Simulation summary

We ran LAK on Y<sub>3</sub>MoRu<sub>4</sub> [P4/mmm] and found that its mean atomic volume is 19.3 A^3/atom.
We ran TM on Ti2PtSi2 [Immm] and found that its DOS within ~0.2 eV of E<sub>F</sub> is 0.677 states/eV per atom.
We ran rigid-ion Morse (force field) on Sr<sub>2</sub>Mg<sub>3</sub>O<sub>5</sub> [Immm] (+1.6% strain applied along the [001] axis) (remark: without LO-TO splitting) and found that its ω<sub>max</sub>(Γ) is 618 cm-1.
When BaRh<sub>2</sub>Sb [R-3m] is calculated with SG4, the formation energy is -0.50 eV atom⁻¹.
Experiment gives unstrained TaAl3 (I4/mmm) a volume of 15.75 Å³/atom (293 K, diffraction). When D022 TaAl<sub>3</sub> (under biaxial strain of -1% in the (001) plane) is calculated with GGA-PBEsol, the mean atomic volume is 15.3 A^3/atom.
When Li<sub>2</sub>MgZnN<sub>2</sub> [R3m] is calculated with DSH, the calculated minimum direct band gap is 3.146 eV.
We ran PET-OMAD-S (machine-learned potential) on Ti<sub>4</sub>GaSn [P-6m2] and found that its c<sub>44</sub> is 54.32 GPa, its Poisson's ratio (Hill) is 0.303, its longitudinal wave speed c<sub>L</sub> in a polycrystal is 5.597 km/s, its polycrystalline transverse sound velocity is 2.973 km/s and its elastic-constant Debye temperature T<sub>D</sub> is 386.7 K.
We ran GGA-PBEsol on Na<sub>2</sub>BaO<sub>2</sub> [P-3m1] and found that its static dielectric constant κ is 16.8.